DFT results

r2SCAN meta-GGA predicts that MnZrAs (Pnma, no. 62) has a V/N of 16.6 Å³ per atom.

r2SCAN+rVV10 gives C2H3N3OS (P-1, no. 2) a V/N of 10.6 Å³ per atom. In experiments on it, the volume is 11.48 Å³/atom (296 K, diffraction).